| crystal | space group | system | method | remark | result | experiment |
|---|---|---|---|---|---|---|
| ordered MgSb1.5As0.5 | #8 | - | PET-OMAD-S (machine-learned potential) | - | average volume per atom 26.2 Å³/atom | - |
| K2RuF2Cl4 | #12 | - | hybrid DFT (HSE06) | doubtful | calculated largest gap near E_F 2.225 eV | - |
| Co2AgAl4 (11-20) | #166 | 5.6 Å thick film | MS0 | - | magnetization M 0.36 μB/atom | - |
| CsHgBrI2 (010) | #11 | 6.7 Å thick film | DFT (r2SCAN) | - | calculated direct gap E_g,dir 2.966 eV | - |
| LiNbO3-type ZnGeO3 | R3c | Se substituting for Zn, 1 in 8 | HISS | - | calculated occupied-unoccupied gap 2.249 eV | - |
| SnGe2 (001) | #63 | 3.4 Å film with H-terminated surfaces | DFT (r2SCAN) | - | EA 4.10 eV | - |
| Ir2InO6 | #162 | - | SevenNet-l3i5 (machine-learned potential) | doubtful: the cell is unstable against strain in DFT | elastic tensor component C44 44.49 GPa; ν_VRH 0.363; v_L (polycrystal) 4.494 km/s; polycrystalline transverse sound velocity 2.084 km/s; θ_D from elastic constants 304.3 K | - |
| Cd2SSe | P3m1 | - | DFT (r2SCAN) | - | formation energy from the elements -0.77 eV atom⁻¹ | - |
| Ca2Zn2As3 | #2 | neutral Ca vacancy defect (Vac_Ca) (6-fold site), 28-site supercell, all Δμ = 0 relative to the elemental phases | OFR2 | doubtful: it includes the strain energy of another functional's geometry | defect formation enthalpy ΔH_f 3.70 eV | - |
| Ga3NPAs | P3m1 | neutral P vacancy (site 1 of 2), 48-atom cell, from the pure elements | DFT-PBEsol | doubtful | defect formation enthalpy ΔH_f 2.63 eV | - |
| ordered Ga0.4Al0.6N | #139 | In substitutional on Al (In_Al) (site 1 of 2), sublattice concentration 1/15 | DD-RSH-CAM | - | calculated largest gap near E_F 3.965 eV; calculated occupied-unoccupied gap 3.965 eV | Ga0.4Al0.6N (alloy, wurtzite, P63mc): band gap = 4.72 eV (film, 295 K, optical transmission) |
| cubic CuCr2O4 | - | neutral Cu vacancy defect (Vac_Cu), 28-site supercell, all Δμ = 0 relative to the elemental phases | DFT (r2SCAN) | doubtful | defect formation enthalpy ΔH_f 1.60 eV | - |
| Sc3Ir2Ni | #164 | Pd substitutional on Ir (Pd_Ir) (site 2 of 3), sublattice concentration 1/12 | OFR2 | doubtful: it includes the strain energy of another functional's geometry | energy of substitution 0.28 eV | - |
| W2TlInO2Br8 | #2 | - | BEEF-vdW | doubtful: it includes the strain energy of another functional's geometry | formation energy from the elements -1.03 eV atom⁻¹ | - |
| ordered Ba0.5Sr0.5GaAl | #99 | neutral Ga vacancy defect (Vac_Ga) (site 1 of 2), 24-atom supercell | r2SCAN+SOC | - | density of states within about 0.4 eV of the Fermi energy 0.412 states/eV per atom | - |
| TaMo2BC | #26 | - | DFT (r2SCAN) | - | avg. NN distance (C) 2.296 Å | - |
| RhIrPt2 | #22 | - | DFT (r2SCAN) | - | polycrystalline transverse sound velocity 2.600 km/s; θ_D from elastic constants 354.3 K | - |
| Ta2Si (100) | #140 | 12.3 Å thick film | DFT (r2SCAN) | - | E_surf 3.42 J m-2 | - |
| RbKNaSb (110) | #216 | 11.5 Å thick film | HISS | - | EA 1.88 eV | - |
| NpNi2Ge2 | #139 | - | hybrid DFT (HSE06) | not the ground state | magnetization M 0.69 μB/atom | - |
| CaMgLaAg | #99 | - | mBEEF | doubtful: it includes the strain energy of another functional's geometry | formation energy from the elements -0.22 eV atom⁻¹ | - |
| Ga5AlAs4Sb2 | #25 | Ge substitutional on Ga (Ge_Ga) (site 2 of 5), sublattice concentration 1/10 | hybrid DFT (HSE06) | - | calculated largest gap near E_F 0.519 eV; calculated occupied-unoccupied gap 0.000 eV | - |
| Sn2Si5C | #6 | neutral Si antisite on the C site (Si_C), 32-atom supercell | optB88-vdW | - | density of states within about 0.4 eV of the Fermi energy 0.188 states/eV per atom | - |
| Sr2PtPd3 | #166 | neutral Pd vacancy defect (Vac_Pd), 24-atom supercell | DFT (r2SCAN) | - | density of states within about 0.4 eV of the Fermi energy 0.397 states/eV per atom | - |
| CrNbCN | P4/mmm | H substituting for N, 1 in 8 | BEEF-vdW | doubtful: it includes the strain energy of another functional's geometry | energy of substitution 1.09 eV | - |
| CaAgAl6 | #123 | Ga substitutional on Al (Ga_Al) (4-fold site), sublattice concentration 1/24 | DFT-PBEsol | - | energy of substitution -0.03 eV | - |
| chalcopyrite MgSiAs2 | - | Pd substitutional on Si (Pd_Si), sublattice concentration 1/16 | PBEsol+DMFT | - | largest long-lived d-shell local moment in the paramagnetic state 0.109 Bohr magnetons; maximum short-time (τ = 0) d-shell moment 0.738 Bohr magnetons | - |
| ordered Sn0.0625Ge0.875Si0.0625 | #156 | - | hybrid DFT (HSE06) | - | calculated largest gap near E_F 0.249 eV; calculated occupied-unoccupied gap 0.249 eV | - |
| AgAl5 | #156 | Ge substitutional on Al (Ge_Al) (site 6 of 10), sublattice concentration 1/40 | hybrid DFT (HSE06) | - | energy of substitution 0.53 eV | - |
| CuGe2As3 | #8 | Se substitutional on As (Se_As) (next to 2 Cu and 2 Ge), sublattice concentration 1/15 | vdW-DF3-opt1 | - | density of states within about 0.4 eV of the Fermi energy 0.196 states/eV per atom | - |
| TaW5 (110) | #12 | 6.0 Å thick film | hybrid DFT (HSE06) | - | WF 4.15 eV | - |
| Ni3AgCu4 | Pmm2 | - | DFT-PBEsol | - | density of states within about 0.4 eV of the Fermi energy 1.015 states/eV per atom; near-E_F spin polarization -4.75 %; maximum atom-resolved spin moment 0.069 Bohr magnetons | - |